DFT results

r²SCAN+rVV10 gives Rb2CrCl4 in Cmce a V/N of 28.3 Å3/atom. In the lab, Rb2CrCl4 (I4/mmm) shows a volume of 29.78 Å³/atom (diffraction).

r2SCAN predicts that B$_{6}$TaW in P6$_{3}$/mmc has a V/N of 9.5 Å3/atom.

r2SCAN predicts that FeO$_{6}$Rh$_{2}$ in P4$_{2}$/mnm has a V/N of 9.8 Å3/atom.

r2SCAN gives O$_{10}$Ru$_{3}$Sr$_{2}$ in C2/m a V/N of 13.3 Å3/atom.

r2SCAN predicts that Gd$_{2}$PbPt$_{2}$ in P4/mbm has a V/N of 22.9 Å3/atom.

r²SCAN+rVV10 gives Li3Ni2Cr3S8 in P-3m1 a V/N of 15.0 Å3/atom.

r2SCAN gives Ga$_{2}$H$_{7}$Na in C2/c a V/N of 15.2 Å3/atom.

r2SCAN predicts that LaMgPt in P-62m has a V/N of 23.5 Å3/atom.

r2SCAN gives C$_{4}$MgNa$_{2}$ in P4$_{2}$/nmc a V/N of 17.4 Å3/atom.

r2SCAN gives PdPtV$_{6}$ in Pm$\bar{3}$ a V/N of 13.8 Å3/atom.

r2SCAN predicts that MnP$_{2}$Sr in P2$_{1}$/m has a V/N of 21.1 Å3/atom.

PBE gives RuSiTa in Ima2 a V/N of 14.8 Å3/atom.

PBE predicts that AgYS2 in R-3m has a V/N of 27.3 Å3/atom.

PBE gives SV in P$\bar{6}$m2 a V/N of 13.2 Å3/atom. Experimentally, SV (P63/mmc) has a volume of 14.21 Å³/atom (diffraction).

r2SCAN gives B$_{4}$Mn$_{3}$Pd in Pmmn a V/N of 8.9 Å3/atom.

r²SCAN+U+rVV10 predicts that F$_{6}$NbV in P$\bar{1}$ has a V/N of 13.4 Å3/atom.

r2SCAN predicts that AgKO$_{2}$ in Cmcm has a V/N of 18.7 Å3/atom.

r²SCANh gives Li$_{5}$Lu$_{5}$Mg$_{2}$O$_{12}$ in F222 a V/N of 11.2 Å3/atom.

r²SCAN+U predicts that Ni2AlO2(BO3) in Pbam has a V/N of 8.9 Å3/atom.

r2SCAN gives KBeAs in P63/mmc a V/N of 22.6 Å3/atom.

r²SCAN+U predicts that F$_{5}$LaOV$_{2}$ in P4/mmm has a V/N of 13.3 Å3/atom.

r2SCAN gives CoPd$_{6}$Rh in Fm$\bar{3}$m a V/N of 14.5 Å3/atom.

PBE gives CaO$_{7}$W$_{2}$ in R$\bar{3}$m a V/N of 25.6 Å3/atom.

r2SCAN predicts that GdWP in P-62m has a V/N of 18.3 Å3/atom.

r2SCAN predicts that CsNiO in Cmcm has a V/N of 25.1 Å3/atom.

r²SCAN+U gives FeLi$_{3}$NbO$_{5}$ in Cm a V/N of 9.6 Å3/atom.

r2SCAN gives HO$_{4}$Sr$_{3}$V in Pmmm a V/N of 14.0 Å3/atom.

r2SCAN predicts that H$_{7}$LaNi$_{2}$ in Amm2 has a V/N of 7.8 Å3/atom.

PBE gives C$_{5}$Ta$_{6}$ in C2/m a V/N of 12.1 Å3/atom.

HSE06 predicts that Be$_{2}$F$_{8}$NaTl$_{3}$ in P$\bar{3}$m1 has a V/N of 15.9 Å3/atom.

r²SCANh gives AuCl$_{5}$Li$_{4}$ in P$\bar{1}$ a V/N of 19.0 Å3/atom.

r²SCAN+rVV10 predicts that I$_{3}$OsPr$_{3}$ in P2$_{1}$/m has a V/N of 35.5 Å3/atom.